Simulation summary

Zn3CTe in Pmmm, at 16 GPa by PET-OMAD-S (machine-learned potential) → average volume per atom 14.8 Å³/atom
Ta-W-Mo compound TaW2Mo in P2/m, ε_[010] = -2%, uniaxial by PBE → calculated Eg 0.00 eV
Sn2Si7C in P1, +1.2% equibiaxial strain in (001) by GFN1-xTB (tight binding) → strain energy 2.669 meV/atom, average in-plane stress (tensile positive) 1.723 GPa
ordered Sn0.5Ge0.25Si0.25 in Pmm2, -0.5% equibiaxial strain in (001) by GFN1-xTB (tight binding) → average volume per atom 27.5 Å³/atom
titanium niobium nitride (TiNb5N6) in Cmmm by SCAN → DOS near EF (about ±0.4 eV) 0.467 states/eV per atom
Zr3CN in R3c, +3% equibiaxial strain in (0001) by PET-OMat-S (machine-learned potential) → strain energy 27.53 meV/atom, average in-plane stress (tensile positive) 9.646 GPa
Sn2CSi5 in P-42m by SevenNet-0 (machine-learned potential) → c44 30.16 GPa, ν (Hill average) 0.350, empirically estimated Vickers hardness 3.760 GPa, speed of sound (longitudinal, polycrystalline) 5.178 km/s, S-wave velocity of the polycrystalline material 2.485 km/s, θD from elastic constants 306.1 K
YRe2SiC in Cmcm, uniaxial ε_[100] = +1.5%, ε⊥ = 0 by PBEsol → DOS near EF (about ±0.2 eV) 0.438 states/eV per atom, strain energy 2.497 meV/atom, tension-positive uniaxial stress 4.227 GPa
LaIn3 in Pm-3m by PBE → ΔEf -0.49 eV atom⁻¹; vs measured: formation enthalpy -0.542 eV/atom (AuCu3 type, 298 K, calorimetry)
Co-Al compound Co2Al3 in R-3m by PET-OMat-S (machine-learned potential) → bulk modulus K 126 GPa
ordered Mg0.5Cd0.5S in P3m1 by PBEsol → bulk modulus K 59 GPa
Fe5Pt2Ni3 in P4/mmm, +1% biaxial strain in the (001) plane by r2SCAN → total magnetic moment per atom 1.76 μB/atom
Nb-Ag compound NbAg in Pmma, in the NbRh lattice by PBEsol → DOS near EF (about ±0.2 eV) 0.675 states/eV per atom, Fermi velocity averaged over the Fermi surface 4.792 10⁵ m/s
hcp Ni, +3% equibiaxial strain in (0001) by EAM (force field) (remark: without LO-TO splitting) → ω_max(Γ) 328 1/cm
Li3N in P6/mmm, -1% biaxial strain in the (0001) plane by GW (G₀W₀@PBE) → calculated Eg 1.76 eV; vs measured: unstrained Li3N (P6/mmm): band gap 2.2 eV (300 K)
copper aluminum sulfide (CuAl5S8) in F-43m by AM05 → ΔEf -0.98 eV atom⁻¹
mercury zinc telluride (Hg2ZnTe3) in C2 by PBE+D3 → calculated Eg 0.68 eV
ruthenium palladium germanide (RuPdGe) in P4/nmm, +3% equibiaxial strain in (001) by PET-OMat-S (machine-learned potential) → average volume per atom 15.9 Å³/atom
NaCl-type SnSe by PBE → average volume per atom 27.7 Å³/atom; vs measured: volume 27.27 Å³/atom (diffraction)
zinc gallium silicide (Zn2GaSi) in Fm-3m, at 12 GPa by LDA → average volume per atom 13.8 Å³/atom
Lu2GaAlO6 in R3 by MACE-MPA-0 (machine-learned potential) (remark: without LO-TO splitting) → ω_max(Γ) 637 1/cm
ordered Ta0.25Nb0.75As0.25P0.75 in Pmm2 by RPBE (remark: doubtful) → DOS near EF (about ±0.2 eV) 0.113 states/eV per atom
Sr2CrSO6 in I4/m by PBE+U → total magnetic moment per atom 0.40 μB/atom
sodium mercury phosphide (Na4HgP2) in R-3m by rev-vdW-DF2 → hole effective mass mh* harmonically averaged over directions 0.727 m_0
Sc-Sn compound Sc5Sn3 in P6_3/mcm by LDA (VWN) → calculated Eg 0.00 eV
WHfCN in R3m by PBEsol → ΔEf -0.82 eV atom⁻¹
niobium nitride (NbN) in P6_3/mmc, in the ZrN lattice by PBE → DOS near EF (about ±0.2 eV) 0.342 states/eV per atom
zinc-blende CdS in F-43m, -1% equibiaxial strain in (001) by Stillinger-Weber (force field) → average volume per atom 24.5 Å³/atom; vs measured: unstrained CdS (F-43m): volume 24.81 Å³/atom (diffraction)
LuScO3 in I4/mcm by MACE-MPA-0 (machine-learned potential) → ΔEf -3.45 eV atom⁻¹
ordered MoS1.5Se0.5 in P3m1, ε_[11-20] = +3.6%, uniaxial by GLLB-SC → calculated min. direct gap 1.338 eV
ZrSSe in P3m1, uniaxial ε_[11-20] = +2.4%, ε⊥ = 0 by PBE+D3(BJ) → strain energy 4.796 meV/atom, tension-positive uniaxial stress 2.783 GPa
2H-GaS by PBE+D3(BJ) → c33 39.72 GPa, c44 9.95 GPa, ν (Hill average) 0.247; vs measured: C33 35.8 GPa (β, single crystal, Brillouin scattering), C44 9.8 GPa (Brillouin scattering by Polian et al.)